Calculated properties

PBEsol gives Ga3Sc2 in Immm, No. 71 a V/N of 18.3 Å^3/atom.
r2SCAN gives Ni2Pd2W in C2/m, No. 12 a V/N of 13.2 Å^3/atom.
PET-OMAD-S (machine-learned potential) gives Cu2C3S3 in P-1, No. 2 a V/N of 14.2 Å^3/atom.
PBEsol gives TlSrO6Br in P312, No. 149 (remark: doubtful: two programs disagree under PBEsol) a V/N of 14.5 Å^3/atom.
MACE-MPA-0 (machine-learned potential) predicts that Sr2Cu2MgO2Se2 in I4/mmm has a V/N of 17.1 Å^3/atom.
WC predicts that Zn2YAl in Fm-3m, No. 225 has a V/N of 17.7 Å^3/atom.
r2SCAN gives YZrTiNi9 in R3m a V/N of 13.0 Å^3/atom.
r2SCAN gives Al2CoCu2Nb in Pmma, No. 51 a V/N of 13.0 Å^3/atom.
PBEsol predicts that NiV5 in P63/mmc, No. 194 has a V/N of 12.8 Å^3/atom.
BEEF-vdW predicts that Au3In in Pmmn has a V/N of 19.7 Å^3/atom. As measured, it has a volume of 17.98 Å³/atom (diffraction).
r2SCAN gives ZrRu2Si3 in I4/mmm a V/N of 16.1 Å^3/atom.
HSE06 predicts that TaAuBr6 in R-3, No. 148 (at 4 GPa) has a V/N of 26.0 Å^3/atom.
r²SCAN+rVV10 predicts that CrB in Cmcm has a V/N of 8.2 Å^3/atom. In the lab, it shows a volume of 8.55 Å³/atom (diffraction).
r²SCAN+D3(BJ) gives Ta2PtS4Se2 in C2/m, No. 12 (+1.2% uniaxial strain along [010]) a V/N of 20.4 Å^3/atom.
SCAN+rVV10 predicts that GeSb4Se7 in P-3m1, No. 164 (+1.5% uniaxial strain along [1-100]) has a V/N of 26.4 Å^3/atom.
PET-OMat-S (machine-learned potential) predicts that RhCo5Mo2 in Amm2, No. 38 (+2% biaxial strain in the (010) plane) has a V/N of 12.3 Å^3/atom.
PBEsol predicts that Zn2LaGeO in Cmcm, No. 63 (remark: doubtful: it relaxed to a cell whose proportions differ from the given one's by over 8%) has a V/N of 16.7 Å^3/atom.
PBEsol predicts that TaCo6Cu in P4/mmm (+1% uniaxial strain along [001]) has a V/N of 11.3 Å^3/atom.
r2SCAN predicts that Al2Mn3B2 in Cmmm, No. 65 (no spin) has a V/N of 9.8 Å^3/atom.
r2SCAN gives Nb3TiSi2Sn2 in P-3m1, No. 164 (P-3m1 order with 20% unlike pairs) a V/N of 19.0 Å^3/atom.
PBEsol gives PtRh5 in P-62m, No. 189 a V/N of 13.8 Å^3/atom.
r2SCAN gives Al3Cu2NiZrSc2 in Amm2, No. 38 (+2.25% biaxial strain in the (100) plane) a V/N of 16.4 Å^3/atom.
HSE06 predicts that CuAgCrO4 in I-4 has a V/N of 15.5 Å^3/atom.
r²SCAN+D3(BJ) predicts that C6At6 in P21/c, No. 14 has a V/N of 26.8 Å^3/atom.